Calculated properties

When a neutral missing tungsten atom in a sheet of TaWSe4 (periodic cell with 36 atoms) is calculated with r2SCAN, the DOS within ~0.4 eV of E_F is 0.450 states/eV per atom.
When Nb substituting for W in HfTiW4 in F-43m (25% Nb) is calculated with LAK, the DOS within ~0.4 eV of E_F is 0.589 states/eV per atom.
We ran PBEsol on a neutral missing zirconium atom in Zr2AlN MAX phase (periodic cell with 32 atoms) and found that its DOS within ~0.4 eV of E_F is 0.388 states/eV per atom.
When manganous sulfide in Fm-3m, cubic is calculated with PBEsol (remark: not the ground state), the DOS within ~0.4 eV of E_F is 0.616 states/eV per atom, the spin polarisation near the Fermi level is -18.44 % and the maximum site-projected spin moment is 3.737 μ_B. Experiment gives MnS (Fm-3m) an ordered moment of 4.54 μB (for Mn, at 4.2 K, by neutron diffraction).
We ran PBEsol+U on Cl substituting for O (next to 1 Fe and 3 In) in In2MnFeO6 in P-6m2 (16.7% Cl) (remark: not the ground state; doubtful) and found that its DOS within ~0.4 eV of E_F is 0.189 states/eV per atom and its spin polarisation near the Fermi level is 18.55 %.
When TiW2NbO8 in Pmmm, orthorhombic is calculated with PBEsol, the DOS within ~0.4 eV of E_F is 0.482 states/eV per atom.
When a carbon-for-nitrogen substitution in rocksalt zirconium(III) nitride in Fm-3m, cubic (C doping level: 12.5%) is calculated with LDA, the DOS within ~0.4 eV of E_F is 0.313 states/eV per atom.
We ran WC on Hf3ScN4 in Pm-3m, cubic (remark: doubtful) and found that its DOS within ~0.4 eV of E_F is 0.258 states/eV per atom.
We ran LDA on AlB3P2Sb2 in Cmm2, orthorhombic and found that its DOS within ~0.4 eV of E_F is 0.055 states/eV per atom.
We ran AM05 on a hafnium-for-zirconium substitution (14-fold site) in Zr5AgSb3 in P63/mcm, hexagonal (Hf doping level: 10%) and found that its DOS within ~0.4 eV of E_F is 0.653 states/eV per atom.
We ran PBE on a hafnium-for-scandium substitution in Sc2PCl3 in P4/mmm, tetragonal (on 1 of 8 sublattice sites) and found that its DOS within ~0.4 eV of E_F is 0.276 states/eV per atom.
When HfNi4P2 in P42/mnm, tetragonal is calculated with revTPSS, the DOS within ~0.4 eV of E_F is 0.675 states/eV per atom.
When a sulfur-for-phosphorus substitution (next to 3 Mo, 1 Ta and 2 W) in TaWMo2P4 in Amm2, orthorhombic (S doping level: 12.5%) is calculated with PBEsol, the DOS within ~0.4 eV of E_F is 0.459 states/eV per atom.
When a neutral Th-on-Pd antisite in ThPd4Al8 in C2/m (26-atom cell) is calculated with r2SCAN, the DOS within ~0.4 eV of E_F is 0.352 states/eV per atom.
We ran LDA on MnFe3 in P-6m2, hexagonal and found that its DOS within ~0.4 eV of E_F is 1.163 states/eV per atom.
When a neutral Ti vacancy in TiHfCN in R3m (28-atom cell) is calculated with LAK, the DOS within ~0.4 eV of E_F is 0.185 states/eV per atom.